Relaxed structures from a DFT study of Nb on As's site in As2Se3 (P21/c)

They can include metastable forms and reference structures, such as a clean host or a free molecule. Learned potentials proposed many of the starting structures, and made any amorphous part.

A periodic cell (As47NbSe72, charge +1, atomic moments summing to 0.7 μB), relaxed in r2SCAN+rVV10:
120
Lattice="0.1042 9.9959 12.0943 -0.1042 9.9959 -12.0943 -12.9675 9.9959 -0.0064" pbc="T T T"
Se -2.451 11.993 -10.718
Se -6.444 15.923 -10.267
As -11.36 18.042 -9.265
As -3.892 12.907 -9.007
Se -0.441 10.984 -7.95
Se -4.211 10.868 -7.643
Se -12.764 17.019 -7.54
Se -8.432 17.027 -7.538
Se -2.447 14.064 -7.426
Se -6.526 13.827 -7.306
Nb -2.098 11.905 -6.387
As -10.358 21.744 -6.209
As -6.056 11.836 -6.123
As -2.66 8.251 -5.903
As -11.365 18.249 -5.941
As -7.05 18.273 -5.94
Se -2.04 6.193 -4.867
Se -10.717 16.199 -4.886
Se -6.397 16.224 -4.883
Se -2.074 16.171 -4.892
Se -0.503 12.605 -4.596
Se -8.867 12.993 -4.619
Se -4.535 12.988 -4.609
Se -8.963 22.959 -4.607
Se -4.204 9.109 -4.205
Se -12.862 19.068 -4.197
Se -8.563 19.104 -4.212
Se -4.183 19.093 -4.199
As -4.812 6.988 -3.209
As -0.457 6.955 -3.193
As -9.14 16.984 -3.22
As -4.811 16.982 -3.216
As -0.479 16.962 -3.23
As -10.284 11.995 -2.881
As -10.365 21.979 -2.863
As -6.024 21.98 -2.875
As -5.982 11.962 -2.815
As -1.85 11.843 -2.699
Se -2.272 4.109 -1.886
Se -10.877 14.114 -1.898
Se -6.559 14.113 -1.88
Se -2.337 14.051 -1.864
Se -10.926 24.097 -1.859
Se -6.222 7.999 -1.49
Se -1.878 7.996 -1.493
Se -10.542 17.99 -1.484
Se -6.209 17.998 -1.485
Se -1.883 17.972 -1.499
Se -0.068 1.223 -1.216
Se -8.684 11.22 -1.23
Se -8.774 21.198 -1.203
Se -4.441 21.195 -1.217
Se -4.492 11.203 -1.095
Se -0.115 11.185 -1.15
As -3.789 3.262 -0.189
As -12.395 13.275 -0.17
As -8.081 13.279 -0.154
As -8.135 23.263 -0.171
As -3.813 13.288 -0.079
As -12.442 23.259 -0.138
As -4.818 6.778 0.111
As -0.488 6.782 0.112
As -9.139 16.76 0.108
As -4.807 16.781 0.119
As -0.478 16.759 0.106
As -9.158 26.759 0.104
Se -8.516 8.823 1.153
Se -4.194 8.832 1.169
Se -12.797 18.821 1.169
Se -8.502 18.81 1.168
Se -4.15 18.825 1.174
Se -12.821 28.814 1.15
Se -11.018 12.053 1.445
Se -6.703 22.032 1.421
Se -6.722 12.044 1.468
Se -2.391 12.054 1.486
Se -11.028 22.038 1.451
Se -2.016 5.953 1.81
Se -10.638 15.903 1.835
Se -6.308 15.926 1.847
Se -1.985 15.914 1.837
Se -10.66 25.92 1.835
As -6.938 8.047 2.819
As -2.597 8.071 2.818
As -11.229 18.021 2.828
As -6.924 18.036 2.832
As -2.558 18.035 2.824
As -12.441 13.064 3.139
As -8.136 13.057 3.196
As -3.797 13.059 3.221
As -12.419 23.039 3.195
As -8.081 23.036 3.166
Se -8.744 10.926 4.158
Se -4.383 10.929 4.184
Se -0.041 10.92 4.183
Se -8.636 20.919 4.172
Se -4.044 7.124 4.55
Se -12.655 17.022 4.546
Se -8.321 17.02 4.561
Se -3.956 17.045 4.571
Se -10.919 13.801 4.848
Se -10.812 23.804 4.841
Se -6.558 13.811 4.869
Se -2.2 13.813 4.873
As -5.897 11.753 5.908
As -1.552 11.754 5.909
As -10.173 21.752 5.89
As -11.252 18.244 6.14
As -2.591 8.252 6.154
As -6.928 18.255 6.153
Se -10.608 16.193 7.198
Se -6.274 16.21 7.211
Se -4.503 12.989 7.503
Se -0.154 12.993 7.501
Se -12.759 19.082 7.871
Se -8.438 19.097 7.878
As -9.039 16.979 8.87
As -1.559 11.983 9.223
Se -6.507 14.105 10.213
Se -10.448 17.99 10.593

A periodic cell (As47NbSe72, charge +1, atomic moments summing to 0.7 μB), relaxed in r2SCAN+rVV10:
120
Lattice="0.1042 9.9959 12.0943 -0.1042 9.9959 -12.0943 -12.9675 9.9959 -0.0064" pbc="T T T"
Se -2.495 12.003 -10.723
Se -6.445 15.897 -10.249
As -11.368 18.037 -9.261
As -3.915 12.932 -8.997
Se -0.434 10.936 -7.975
Se -4.294 10.863 -7.692
Se -12.78 17.032 -7.53
Se -8.439 17.017 -7.528
Se -2.465 13.995 -7.376
Se -6.576 13.809 -7.295
Nb -2.128 11.771 -6.428
As -10.393 21.713 -6.221
As -6.107 11.808 -6.124
As -2.69 8.324 -5.869
As -11.361 18.233 -5.924
As -7.047 18.251 -5.927
Se -2.044 6.237 -4.891
Se -2.081 16.135 -4.882
Se -10.712 16.171 -4.889
Se -6.398 16.196 -4.879
Se -0.583 12.537 -4.623
Se -8.92 12.961 -4.618
Se -4.587 12.953 -4.605
Se -9 22.934 -4.622
Se -4.243 9.096 -4.16
Se -12.831 19.039 -4.153
Se -8.557 19.077 -4.196
Se -4.182 19.061 -4.184
As -0.462 6.92 -3.185
As -4.837 6.954 -3.203
As -0.491 16.928 -3.22
As -9.144 16.953 -3.215
As -4.819 16.952 -3.205
As -10.335 11.959 -2.881
As -10.402 21.96 -2.876
As -6.064 21.951 -2.885
As -6.052 11.942 -2.82
As -1.907 11.789 -2.704
Se -2.327 4.097 -1.895
Se -2.382 14.014 -1.905
Se -10.918 14.085 -1.908
Se -6.62 14.097 -1.898
Se -10.979 24.081 -1.889
Se -6.243 7.956 -1.476
Se -1.884 7.96 -1.483
Se -1.901 17.94 -1.495
Se -10.551 17.954 -1.479
Se -6.221 17.971 -1.478
Se -0.13 1.214 -1.222
Se -8.741 11.195 -1.221
Se -0.158 11.16 -1.155
Se -8.818 21.182 -1.211
Se -4.479 21.179 -1.221
Se -4.554 11.185 -1.1
As -3.844 3.254 -0.195
As -12.442 13.266 -0.184
As -8.134 13.265 -0.164
As -12.493 23.247 -0.164
As -8.174 23.248 -0.179
As -3.86 13.276 -0.11
As -4.825 6.746 0.123
As -0.497 6.752 0.131
As -9.147 16.73 0.117
As -0.497 16.735 0.115
As -4.813 16.765 0.131
As -9.172 26.726 0.12
Se -12.825 28.797 1.139
Se -8.515 8.792 1.156
Se -4.202 8.806 1.168
Se -12.813 18.8 1.173
Se -8.514 18.793 1.157
Se -4.159 18.824 1.165
Se -11.06 12.047 1.425
Se -11.079 22.039 1.436
Se -6.746 22.023 1.42
Se -6.766 12.033 1.457
Se -2.439 12.05 1.464
Se -2.026 5.934 1.836
Se -10.648 15.893 1.85
Se -6.309 15.919 1.866
Se -2.001 15.911 1.861
Se -10.679 25.906 1.854
As -6.937 8.027 2.828
As -2.612 8.054 2.829
As -11.244 18.012 2.837
As -6.943 18.033 2.834
As -2.556 18.053 2.816
As -12.487 13.05 3.122
As -8.178 13.042 3.183
As -3.849 13.045 3.202
As -12.47 23.035 3.184
As -8.128 23.029 3.164
Se -8.782 10.909 4.145
Se -4.427 10.913 4.165
Se -0.095 10.916 4.171
Se -8.693 20.909 4.159
Se -4.049 7.094 4.562
Se -12.668 17.009 4.554
Se -8.343 17.021 4.564
Se -3.961 17.113 4.588
Se -10.976 13.772 4.848
Se -10.864 23.794 4.837
Se -6.602 13.794 4.86
Se -2.258 13.809 4.861
As -5.944 11.732 5.889
As -1.61 11.749 5.894
As -10.229 21.737 5.878
As -2.594 8.218 6.165
As -11.271 18.228 6.157
As -6.959 18.252 6.169
Se -10.629 16.171 7.202
Se -6.296 16.198 7.205
Se -4.548 12.962 7.489
Se -0.21 12.983 7.49
Se -12.783 19.053 7.887
Se -8.472 19.071 7.901
As -9.057 16.943 8.878
As -1.616 11.974 9.213
Se -6.553 14.077 10.195
Se -10.462 17.953 10.607

A periodic cell (As23NbSe36, charge +1, atomic moments summing to 0.7 μB), relaxed in r2SCAN+rVV10 with forces of up to 0.19 eV/Å left:
60
Lattice="0 9.9959 0 0.1042 0 12.0943 12.9675 0 0.0064" pbc="T T T"
As 3.766 6.753 0.133
As 8.119 6.771 0.148
As 12.434 6.752 0.127
Se 0.109 8.817 1.143
Se 4.418 8.818 1.153
Se 8.765 8.839 1.159
Se 1.961 2.072 1.439
Se 10.556 2.058 1.418
Se 6.221 2.047 1.453
Se 2.253 5.932 1.862
Se 6.596 5.944 1.869
Se 10.912 5.935 1.856
As 1.668 8.061 2.836
As 5.978 8.064 2.841
As 10.361 8.078 2.811
As 9.168 3.106 3.126
As 0.472 2.949 3.167
As 4.846 3.075 3.181
Se 12.759 0.815 4.176
Se 4.255 0.949 4.156
Se 8.845 0.976 4.345
Se 0.252 7.048 4.552
Se 4.587 7.03 4.563
Se 8.941 7.142 4.563
Se 6.484 3.815 4.838
Se 10.768 3.783 4.79
Se 1.977 3.78 4.853
Nb 11.089 1.541 5.824
As 2.74 1.76 5.882
As 7.051 1.776 5.906
As 1.667 8.24 6.16
As 5.983 8.24 6.173
As 10.315 8.32 6.195
Se 2.311 6.183 7.197
Se 6.665 6.19 7.212
Se 11.02 6.235 7.16
Se 12.519 2.796 7.439
Se 8.569 2.857 7.484
Se 4.137 2.995 7.466
Se 0.164 9.09 7.898
Se 4.474 9.067 7.896
Se 8.809 9.079 7.931
As 3.879 6.945 8.882
As 8.217 6.933 8.905
As 12.554 6.96 8.896
As 7.038 1.919 9.235
As 2.744 1.991 9.205
As 11.288 1.817 9.321
Se 10.745 4.006 10.176
Se 2.152 4.101 10.207
Se 6.485 4.075 10.178
Se 6.804 7.948 10.613
Se 2.483 7.967 10.604
Se 11.136 7.959 10.608
Se 4.32 1.202 10.87
Se 8.541 1.17 10.948
Se 13.002 1.167 10.898
As 0.631 3.252 11.909
As 4.959 3.266 11.911
As 9.223 3.26 11.923

A periodic cell (As47NbSe72, charge +1, atomic moments summing to 0.7 μB), relaxed in r2SCAN+rVV10:
120
Lattice="0.1042 9.9959 12.0943 -0.1042 9.9959 -12.0943 -12.9675 9.9959 -0.0064" pbc="T T T"
Se -2.499 12.034 -10.687
Se -6.44 15.887 -10.261
As -11.357 18.018 -9.273
As -3.861 13.091 -8.973
Se -0.308 10.753 -7.857
Se -4.218 10.969 -7.752
Se -12.776 17.027 -7.534
Se -8.437 16.998 -7.528
Se -6.551 13.796 -7.267
Se -2.212 13.752 -7.33
Nb -1.997 11.535 -6.225
As -5.985 11.773 -6.16
As -10.318 21.711 -6.177
As -2.721 8.382 -5.897
As -11.358 18.245 -5.948
As -7.038 18.23 -5.933
Se -2.027 6.308 -4.917
Se -2.068 16.114 -4.879
Se -10.749 16.195 -4.876
Se -6.411 16.182 -4.862
Se -0.554 12.793 -4.61
Se -4.484 12.92 -4.614
Se -8.901 12.984 -4.601
Se -8.93 22.976 -4.61
Se -4.241 9.14 -4.17
Se -4.186 19.048 -4.206
Se -12.843 19.133 -4.199
Se -8.552 19.081 -4.211
As -4.807 6.978 -3.21
As -0.47 7.02 -3.198
As -0.49 16.92 -3.216
As -9.155 16.969 -3.217
As -4.819 16.95 -3.204
As -10.305 11.976 -2.865
As -10.342 22.005 -2.868
As -6.018 21.967 -2.872
As -5.991 11.953 -2.831
As -1.805 11.848 -2.727
Se -2.274 4.119 -1.887
Se -2.359 14.025 -1.862
Se -10.903 14.084 -1.852
Se -6.558 14.101 -1.889
Se -10.907 24.115 -1.856
Se -6.217 7.969 -1.48
Se -1.894 8.007 -1.472
Se -1.9 17.939 -1.494
Se -10.548 17.976 -1.478
Se -6.217 17.972 -1.478
Se -0.104 1.201 -1.215
Se -8.691 11.202 -1.226
Se -0.073 11.183 -1.175
Se -8.773 21.193 -1.206
Se -4.425 21.192 -1.221
Se -4.508 11.174 -1.11
As -3.806 3.269 -0.188
As -8.084 13.264 -0.162
As -12.426 13.233 -0.139
As -3.833 13.251 -0.086
As -8.117 23.243 -0.147
As -12.431 23.255 -0.148
As -4.812 6.743 0.122
As -0.497 6.755 0.113
As -9.155 16.735 0.116
As -0.5 16.728 0.112
As -4.805 16.77 0.128
As -9.154 26.73 0.113
Se -12.817 28.787 1.136
Se -8.503 8.791 1.163
Se -4.187 8.79 1.191
Se -12.835 18.796 1.177
Se -8.517 18.794 1.161
Se -4.159 18.834 1.157
Se -11.016 11.997 1.448
Se -11.036 22.023 1.447
Se -6.7 22 1.445
Se -6.731 12.028 1.466
Se -2.396 12.028 1.474
Se -2.012 5.896 1.824
Se -10.659 15.89 1.843
Se -10.663 25.891 1.843
Se -6.298 15.923 1.868
Se -2.006 15.914 1.862
As -6.928 8.007 2.831
As -2.605 7.999 2.847
As -11.254 18.006 2.835
As -6.939 18.038 2.832
As -2.549 18.068 2.796
As -12.489 12.874 3.195
As -8.135 13.039 3.192
As -3.802 13.022 3.213
As -12.429 23.028 3.19
As -8.083 23.009 3.188
Se -8.73 10.909 4.169
Se -4.385 10.898 4.192
Se -0.055 10.913 4.185
Se -8.667 20.899 4.191
Se -4.016 6.985 4.569
Se -12.66 16.988 4.556
Se -8.332 17.019 4.564
Se -3.965 17.151 4.572
Se -10.825 23.798 4.837
Se -10.979 13.73 4.866
Se -6.551 13.796 4.86
Se -2.215 13.805 4.867
As -5.903 11.739 5.908
As -1.564 11.752 5.913
As -10.201 21.748 5.901
As -2.591 8.182 6.158
As -11.272 18.226 6.154
As -6.953 18.262 6.162
Se -10.623 16.172 7.2
Se -6.267 16.215 7.205
Se -4.509 12.981 7.499
Se -0.167 13.004 7.497
Se -12.787 19.045 7.884
Se -8.466 19.078 7.893
As -9.048 16.951 8.872
As -1.577 11.994 9.221
Se -6.507 14.089 10.22
Se -10.446 17.962 10.606

A periodic cell (As23NbSe36, charge +1, net moment 1 μB), relaxed in HSE06:
60
Lattice="0 9.9959 0 0.1042 0 12.0943 12.9675 0 0.0064" pbc="T T T"
As 3.719 6.759 0.128
As 12.345 6.789 0.086
As 8.054 6.757 0.17
Se 0.027 8.815 1.141
Se 4.36 8.797 1.179
Se 8.691 8.81 1.19
Se 10.67 2.04 1.46
Se 2.003 2.101 1.502
Se 6.278 2.082 1.485
Se 2.173 5.946 1.808
Se 10.856 5.958 1.831
Se 6.526 5.953 1.875
As 1.601 8.053 2.793
As 10.3 8.075 2.81
As 5.905 8.052 2.86
As 0.493 2.921 3.241
As 9.416 3.028 3.281
As 4.958 3.075 3.251
Se 12.917 0.716 4.204
Se 4.35 0.968 4.214
Se 8.989 0.892 4.415
Se 0.213 7.057 4.528
Se 4.521 7.036 4.577
Se 8.893 7.15 4.564
Se 2.025 3.727 4.897
Se 6.642 3.749 4.868
Se 10.945 3.52 5.04
Nb 11.274 1.124 5.943
As 7.191 1.725 5.947
As 2.839 1.751 5.935
As 1.59 8.273 6.095
As 5.898 8.218 6.197
As 10.159 8.371 6.212
Se 11.006 6.365 7.138
Se 6.554 6.175 7.233
Se 2.108 6.263 7.231
Se 12.596 2.696 7.467
Se 4.212 2.989 7.504
Se 8.651 2.778 7.564
Se 12.929 9.345 7.708
Se 4.385 9.068 7.883
Se 8.674 9.061 7.961
As 8.118 6.9 8.9
As 3.758 6.968 8.857
As 12.437 7.235 8.851
As 2.812 2.023 9.248
As 7.118 1.92 9.296
As 11.397 1.812 9.376
Se 10.817 3.978 10.223
Se 6.573 4.057 10.241
Se 2.256 4.114 10.275
Se 6.76 7.911 10.629
Se 2.454 7.981 10.621
Se 11.014 8.044 10.624
Se 0.147 1.213 10.939
Se 4.372 1.229 10.903
Se 8.614 1.171 11.007
As 5.019 3.267 11.946
As 9.324 3.228 11.982
As 0.717 3.275 11.968

A periodic cell (As23NbSe36, net moment 2 μB), relaxed in HSE06:
60
Lattice="0 9.9959 0 0.1042 0 12.0943 12.9675 0 0.0064" pbc="T T T"
As 3.772 6.742 0.178
As 8.143 6.773 0.198
As 12.44 6.752 0.179
Se 0.133 8.807 1.174
Se 4.427 8.8 1.181
Se 8.774 8.842 1.186
Se 10.579 2.111 1.421
Se 1.965 2.104 1.475
Se 6.208 2.086 1.458
Se 2.249 5.962 1.89
Se 6.622 5.973 1.907
Se 10.914 6.006 1.915
As 10.393 8.159 2.836
As 1.668 8.075 2.875
As 5.988 8.078 2.862
As 9.244 3.178 3.144
As 0.442 2.952 3.19
As 4.851 3.083 3.206
Se 12.82 0.8 4.159
Se 4.267 0.975 4.184
Se 8.798 1.018 4.255
Se 0.259 7.101 4.597
Se 4.622 7.059 4.59
Se 9.011 7.303 4.635
Se 6.487 3.802 4.849
Se 1.979 3.753 4.856
Se 10.757 3.781 4.851
Nb 11.032 1.422 5.764
As 2.723 1.751 5.891
As 7.107 1.766 5.883
As 1.688 8.242 6.213
As 5.994 8.238 6.219
As 10.321 8.491 6.296
Se 2.33 6.176 7.214
Se 6.67 6.195 7.24
Se 11.035 6.37 7.156
Se 12.508 2.699 7.449
Se 8.604 2.813 7.488
Se 4.128 2.946 7.476
Se 4.475 9.03 7.927
Se 0.253 9.06 7.988
Se 8.751 9.09 8.01
As 3.883 6.917 8.899
As 8.223 6.926 8.922
As 12.568 6.942 8.918
As 7.082 1.917 9.237
As 2.749 1.983 9.23
As 11.369 1.781 9.319
Se 10.772 3.951 10.168
Se 2.204 4.086 10.231
Se 6.504 4.051 10.178
Se 2.508 7.919 10.632
Se 11.174 7.932 10.641
Se 6.834 7.901 10.654
Se 4.339 1.202 10.87
Se 13.056 1.183 10.946
Se 8.541 1.185 10.976
As 0.679 3.254 11.931
As 4.965 3.257 11.896
As 9.262 3.261 11.914

A periodic cell (As23NbSe36, charge -1, net moment 1 μB), relaxed in HSE06 with forces of up to 0.13 eV/Å left:
60
Lattice="0 9.9959 0 0.1042 0 12.0943 12.9675 0 0.0064" pbc="T T T"
As 9.197 3.306 0.014
As 12.386 6.892 0.083
As 3.744 6.764 0.152
As 8.045 6.764 0.162
Se 4.433 8.787 1.209
Se 0.029 8.904 1.194
Se 8.643 8.789 1.267
Se 2.014 2.008 1.397
Se 6.176 2.007 1.498
Se 10.611 2.141 1.598
Se 10.874 5.97 1.699
Se 6.525 5.887 1.849
Se 2.176 6.009 1.835
As 1.636 8.136 2.807
As 5.952 7.962 2.893
As 10.211 7.96 2.889
As 0.513 2.877 3.15
As 4.877 2.924 3.312
As 9.693 3.407 3.473
Se 12.613 0.882 4.188
Se 4.215 0.82 4.261
Se 9.009 0.494 4.634
Se 11.524 4.351 4.626
Se 8.873 6.833 4.584
Se 4.563 6.939 4.6
Se 0.311 7.129 4.561
Se 2.036 3.687 4.845
Se 6.608 3.488 4.86
Nb 10.818 2.183 5.509
As 2.703 1.696 5.938
As 7.292 1.481 5.995
As 6.01 8.086 6.199
As 10.201 8.102 6.19
As 1.638 8.277 6.223
Se 8.915 2.84 7.119
Se 2.248 6.205 7.236
Se 6.606 6.046 7.282
Se 10.834 6.076 7.339
Se 12.447 2.909 7.428
Se 4.142 2.884 7.493
Se 12.97 9.048 7.835
Se 8.686 8.942 7.889
Se 4.52 8.983 7.897
As 3.846 6.91 8.895
As 8.158 6.858 8.948
As 12.425 6.959 8.893
As 2.731 1.972 9.246
As 11.255 1.944 9.279
As 7.039 1.974 9.485
Se 2.194 4.068 10.26
Se 10.75 4.059 10.312
Se 6.425 4.065 10.379
Se 6.769 7.941 10.634
Se 2.503 7.97 10.611
Se 11.064 8.039 10.584
Se 12.974 1.208 10.835
Se 4.306 1.183 10.891
Se 8.588 1.24 11.13
As 0.654 3.202 11.944
As 4.84 3.205 12.046

A periodic cell (As23NbSe36, net moment 2 μB), relaxed in HSE06 with forces of up to 0.14 eV/Å left:
60
Lattice="0 9.9959 0 0.1042 0 12.0943 12.9675 0 0.0064" pbc="T T T"
As 3.713 6.761 0.146
As 12.36 6.79 0.103
As 8.065 6.76 0.169
Se 0.017 8.826 1.152
Se 4.373 8.806 1.178
Se 8.693 8.818 1.185
Se 10.661 2.03 1.46
Se 2.013 2.07 1.498
Se 6.245 2.062 1.489
Se 2.167 5.955 1.823
Se 10.861 5.953 1.832
Se 6.54 5.941 1.871
As 1.588 8.076 2.807
As 10.305 8.077 2.809
As 5.92 8.042 2.85
As 0.468 2.867 3.246
As 4.91 3.054 3.253
As 9.396 3.061 3.257
Se 12.96 0.701 4.219
Se 4.306 0.95 4.223
Se 8.964 0.928 4.4
Se 0.216 7.065 4.537
Se 4.544 7.024 4.571
Se 8.914 7.134 4.564
Se 2.016 3.744 4.877
Se 6.588 3.747 4.866
Se 10.932 3.588 4.975
As 7.186 1.719 5.93
As 2.764 1.755 5.921
Nb 11.205 1.207 6.001
As 1.605 8.291 6.101
As 5.927 8.215 6.181
As 10.197 8.356 6.214
Se 11 6.321 7.149
Se 6.578 6.183 7.24
Se 2.154 6.262 7.219
Se 8.659 2.793 7.536
Se 12.619 2.767 7.494
Se 4.171 2.983 7.493
Se 12.99 9.273 7.747
Se 4.415 9.043 7.881
Se 8.687 9.064 7.949
As 8.148 6.911 8.905
As 3.773 6.953 8.867
As 12.467 7.169 8.852
As 2.786 2.019 9.237
As 7.125 1.931 9.274
As 11.426 1.87 9.352
Se 6.555 4.052 10.241
Se 10.792 4.002 10.257
Se 2.249 4.106 10.278
Se 6.771 7.916 10.627
Se 2.458 7.979 10.621
Se 11.058 8.037 10.618
Se 0.136 1.21 10.949
Se 4.365 1.22 10.879
Se 8.601 1.181 10.995
As 4.995 3.251 11.943
As 9.313 3.227 12.002
As 0.73 3.257 11.988

A periodic cell (As23NbSe36, charge -1, net moment 3 μB), relaxed in HSE06:
60
Lattice="0 9.9959 0 0.1042 0 12.0943 12.9675 0 0.0064" pbc="T T T"
As 3.771 6.732 0.213
As 8.165 6.774 0.211
As 12.432 6.762 0.194
Se 0.143 8.827 1.162
Se 4.444 8.796 1.19
Se 8.753 8.861 1.183
Se 6.199 2.063 1.439
Se 10.585 2.151 1.409
Se 1.914 2.111 1.481
Se 2.237 5.985 1.927
Se 6.647 5.971 1.926
Se 10.915 6.059 1.951
As 10.398 8.233 2.836
As 1.646 8.114 2.893
As 6.006 8.077 2.873
As 9.186 3.195 3.105
As 0.398 2.959 3.22
As 4.809 3.056 3.17
Se 12.731 0.847 4.131
Se 4.234 0.948 4.151
Se 8.787 1.024 4.2
Se 0.23 7.14 4.613
Se 4.637 7.065 4.604
Se 9.045 7.412 4.659
Se 2 3.765 4.842
Se 6.427 3.782 4.822
Se 10.609 3.869 4.856
As 7.091 1.728 5.813
Nb 10.904 1.527 5.876
As 2.674 1.737 5.856
As 6.021 8.232 6.234
As 1.664 8.272 6.234
As 10.38 8.599 6.314
Se 2.317 6.19 7.215
Se 6.712 6.189 7.241
Se 11.035 6.339 7.196
Se 12.673 2.677 7.419
Se 8.615 2.801 7.392
Se 4.097 2.9 7.463
Se 4.498 9.006 7.947
Se 0.253 9.055 8.027
Se 8.768 9.115 8.01
As 3.881 6.892 8.901
As 8.279 6.928 8.914
As 12.551 6.904 8.926
As 2.724 1.95 9.222
As 7.136 1.89 9.193
As 11.401 1.884 9.231
Se 6.52 4.019 10.132
Se 10.78 4.039 10.137
Se 2.213 4.062 10.225
Se 2.522 7.897 10.646
Se 6.852 7.867 10.651
Se 11.169 7.929 10.654
Se 4.346 1.173 10.841
Se 8.606 1.204 10.936
Se 13.007 1.208 10.935
As 4.981 3.223 11.854
As 0.662 3.264 11.923
As 9.286 3.293 11.881

A periodic cell (As23NbSe36, charge +1, net moment 1 μB), relaxed in DD-RSH-CAM:
60
Lattice="0 9.9959 0 0.1042 0 12.0943 12.9675 0 0.0064" pbc="T T T"
As 3.718 6.765 0.142
As 12.343 6.799 0.094
As 8.057 6.762 0.176
Se 0.031 8.822 1.145
Se 4.363 8.809 1.179
Se 8.692 8.819 1.188
Se 10.675 2.034 1.46
Se 1.996 2.093 1.498
Se 6.273 2.079 1.479
Se 2.169 5.939 1.811
Se 10.857 5.957 1.834
Se 6.528 5.95 1.875
As 1.606 8.053 2.791
As 10.299 8.078 2.805
As 5.903 8.049 2.855
As 0.496 2.905 3.246
As 4.958 3.074 3.248
As 9.417 3.021 3.279
Se 12.922 0.708 4.2
Se 4.35 0.97 4.217
Se 8.99 0.893 4.423
Se 0.212 7.061 4.521
Se 4.523 7.033 4.575
Se 8.897 7.149 4.56
Se 2.022 3.735 4.9
Se 6.641 3.745 4.866
Se 10.952 3.52 5.031
Nb 11.276 1.129 5.942
As 2.832 1.753 5.933
As 7.191 1.726 5.952
As 1.586 8.282 6.091
As 5.907 8.22 6.183
As 10.167 8.368 6.205
Se 11.002 6.362 7.136
Se 6.557 6.185 7.236
Se 2.112 6.279 7.234
Se 12.592 2.7 7.467
Se 4.205 2.992 7.502
Se 8.652 2.784 7.568
Se 12.942 9.348 7.714
Se 4.385 9.044 7.874
Se 8.677 9.055 7.952
As 12.433 7.241 8.846
As 8.118 6.906 8.907
As 3.757 6.959 8.872
As 7.118 1.921 9.296
As 2.814 2.025 9.251
As 11.397 1.809 9.377
Se 10.808 3.97 10.226
Se 6.569 4.056 10.241
Se 2.25 4.116 10.274
Se 6.762 7.917 10.635
Se 2.454 7.981 10.63
Se 11.017 8.051 10.624
Se 0.144 1.204 10.938
Se 4.372 1.223 10.902
Se 8.614 1.169 11.006
As 5.011 3.266 11.942
As 9.319 3.224 11.987
As 0.714 3.269 11.963

A periodic cell (As23NbSe36, net moment 2 μB), relaxed in DD-RSH-CAM:
60
Lattice="0 9.9959 0 0.1042 0 12.0943 12.9675 0 0.0064" pbc="T T T"
As 3.773 6.744 0.179
As 8.144 6.775 0.199
As 12.441 6.753 0.18
Se 0.131 8.808 1.176
Se 4.427 8.801 1.182
Se 8.775 8.843 1.187
Se 10.578 2.109 1.421
Se 1.965 2.103 1.474
Se 6.207 2.084 1.457
Se 2.249 5.965 1.891
Se 6.623 5.974 1.907
Se 10.914 6.01 1.915
As 10.391 8.16 2.837
As 1.666 8.077 2.876
As 5.988 8.078 2.862
As 9.249 3.177 3.148
As 0.443 2.951 3.19
As 4.852 3.083 3.205
Se 12.825 0.804 4.154
Se 4.265 0.977 4.184
Se 8.795 1.019 4.254
Se 0.26 7.1 4.598
Se 4.624 7.058 4.591
Se 9.007 7.298 4.634
Se 6.485 3.803 4.848
Se 10.761 3.789 4.848
Se 1.979 3.755 4.855
Nb 11.033 1.427 5.765
As 2.721 1.754 5.889
As 7.105 1.768 5.882
As 1.688 8.241 6.215
As 5.994 8.236 6.22
As 10.318 8.478 6.297
Se 2.329 6.175 7.216
Se 6.669 6.194 7.242
Se 11.035 6.366 7.157
Se 12.511 2.705 7.449
Se 8.602 2.811 7.487
Se 4.125 2.948 7.475
Se 4.475 9.028 7.927
Se 0.251 9.059 7.987
Se 8.752 9.086 8.011
As 3.882 6.917 8.9
As 8.221 6.924 8.924
As 12.567 6.943 8.919
As 7.082 1.917 9.237
As 2.75 1.982 9.229
As 11.373 1.785 9.316
Se 10.772 3.95 10.17
Se 6.502 4.05 10.177
Se 2.203 4.084 10.231
Se 2.509 7.92 10.632
Se 11.176 7.934 10.642
Se 6.835 7.903 10.654
Se 4.339 1.201 10.869
Se 13.057 1.182 10.944
Se 8.542 1.183 10.974
As 0.68 3.252 11.931
As 4.963 3.255 11.895
As 9.261 3.258 11.914

A periodic cell (As23NbSe36, charge -1, net moment 1 μB), relaxed in DD-RSH-CAM with forces of up to 0.11 eV/Å left:
60
Lattice="0 9.9959 0 0.1042 0 12.0943 12.9675 0 0.0064" pbc="T T T"
As 9.197 3.301 0.01
As 12.379 6.894 0.086
As 3.744 6.773 0.159
As 8.044 6.771 0.165
Se 4.432 8.795 1.213
Se 0.027 8.9 1.203
Se 8.644 8.795 1.265
Se 2.021 2.023 1.407
Se 6.178 2.011 1.493
Se 10.606 2.139 1.598
Se 10.868 5.971 1.707
Se 6.525 5.884 1.847
Se 2.174 6.01 1.833
As 1.639 8.136 2.81
As 5.951 7.959 2.889
As 10.206 7.964 2.889
As 0.502 2.879 3.159
As 4.881 2.921 3.311
As 9.694 3.398 3.483
Se 4.21 0.815 4.249
Se 12.585 0.883 4.178
Se 9.025 0.487 4.646
Se 11.512 4.351 4.633
Se 8.87 6.836 4.583
Se 4.561 6.945 4.597
Se 0.306 7.125 4.557
Se 2.032 3.691 4.844
Se 6.61 3.49 4.863
Nb 10.816 2.193 5.52
As 2.708 1.7 5.931
As 7.296 1.479 5.989
As 6.015 8.084 6.192
As 10.204 8.097 6.188
As 1.635 8.275 6.217
Se 8.92 2.838 7.12
Se 2.245 6.211 7.237
Se 6.604 6.051 7.285
Se 10.824 6.071 7.341
Se 12.431 2.915 7.429
Se 4.139 2.885 7.493
Se 12.969 9.042 7.829
Se 8.685 8.934 7.88
Se 4.524 8.975 7.891
As 3.84 6.911 8.899
As 8.159 6.856 8.95
As 12.416 6.961 8.891
As 11.264 1.939 9.285
As 2.742 1.969 9.25
As 7.044 1.976 9.472
Se 2.204 4.059 10.268
Se 10.756 4.054 10.315
Se 6.436 4.069 10.372
Se 6.767 7.937 10.633
Se 2.505 7.971 10.616
Se 11.063 8.043 10.585
Se 12.984 1.204 10.839
Se 4.332 1.187 10.881
Se 8.586 1.238 11.123
As 0.657 3.198 11.948
As 4.848 3.204 12.04
